Crystal  Space group  Theory  Result  experiment
Sc2InS4  C2/m  fully quasi-harmonic phonons in HSE06 (with r²SCAN's k-mesh correction)  average linear thermal expansion coefficient at 300 K (HSE06, full QHA) 8.5 ×10⁻⁶ K⁻¹  -
rhombohedral Sr₂CuSi  R3m, No. 160  fully quasi-harmonic phonons in HSE06+D3 (with r²SCAN's k-mesh correction)  average linear thermal expansion coefficient at 300 K (HSE06, full QHA) 12.4 ×10⁻⁶ K⁻¹  -
cubic Ag₉Zn₂Si₂  I4̄3m, No. 217  fully quasi-harmonic phonons in HSE06 (with r²SCAN's k-mesh correction)  average linear thermal expansion coefficient at 300 K (HSE06, full QHA) 28.5 ×10⁻⁶ K⁻¹  -
Zn4P6N12S  I-43m  fully quasi-harmonic phonons in HSE06 (with r²SCAN's k-mesh correction)  average linear thermal expansion coefficient at 300 K (HSE06, full QHA) 3.2 ×10⁻⁶ K⁻¹  -
cubic AlSb  -  fully quasi-harmonic phonons in HSE06 (with r²SCAN's k-mesh correction)  average linear thermal expansion coefficient at 300 K (HSE06, full QHA) 4.3 ×10⁻⁶ K⁻¹  linear thermal expansion coefficient = 4.2 10⁻⁶/K (300 K)
trigonal MgCu₆Zn₅  P3̄m1, No. 164  fully quasi-harmonic phonons in HSE06 (with r²SCAN's k-mesh correction)  average linear thermal expansion coefficient at 300 K (HSE06, full QHA) 25.9 ×10⁻⁶ K⁻¹  -
Mg4P6ON12  I-43m  fully quasi-harmonic phonons in HSE06 (with r²SCAN's k-mesh correction)  average linear thermal expansion coefficient at 300 K (HSE06, full QHA) 3.3 ×10⁻⁶ K⁻¹  -
β-Y₂Si₂O₇  C2/m, No. 12  fully quasi-harmonic phonons in HSE06 (with r²SCAN's k-mesh correction)  average linear thermal expansion coefficient at 300 K (HSE06, full QHA) 2.1 ×10⁻⁶ K⁻¹  linear thermal expansion coefficient = 5.2 10⁻⁶/K (polycrystal, 295 to 1523 K, dilatometry up to 1250 °C)
delafossite CuScO2  R-3m  fully quasi-harmonic phonons in HSE06 (with r²SCAN's k-mesh correction)  average linear thermal expansion coefficient at 300 K (HSE06, full QHA) 5.0 ×10⁻⁶ K⁻¹  -
anatase HfO₂  I4₁/amd, No. 141  fully quasi-harmonic phonons in HSE06 (with r²SCAN's k-mesh correction)  average linear thermal expansion coefficient at 300 K (HSE06, full QHA) 1.9 ×10⁻⁶ K⁻¹  HfO2 (phase not stated): linear thermal expansion coefficient = 5.85 10⁻⁶/K
cubic Mg₄B₆O₁₃  I4̄3m, No. 217  fully quasi-harmonic phonons in HSE06 (with r²SCAN's k-mesh correction)  average linear thermal expansion coefficient at 300 K (HSE06, full QHA) 3.1 ×10⁻⁶ K⁻¹  -
LiMgPdSn-type TiVCrAl  -  DFT-HSE06  average linear thermal expansion coefficient at 300 K (HSE06, full QHA) 9.8 ×10⁻⁶ K⁻¹; fraction of the positive contribution to thermal expansion canceled by modes with negative Grüneisen parameters at 300 K (HSE06) 0.00 %  -
rhombohedral TiNb₃O₆  R3̄, No. 148  fully quasi-harmonic phonons in HSE06 (with r²SCAN's k-mesh correction)  average linear thermal expansion coefficient at 300 K (HSE06, full QHA) 4.7 ×10⁻⁶ K⁻¹  -
cubic Mg₄Si₆O₆N₆Te  P4̄3m, No. 215  fully quasi-harmonic phonons in HSE06 (with r²SCAN's k-mesh correction)  average linear thermal expansion coefficient at 300 K (HSE06, full QHA) 3.7 ×10⁻⁶ K⁻¹  -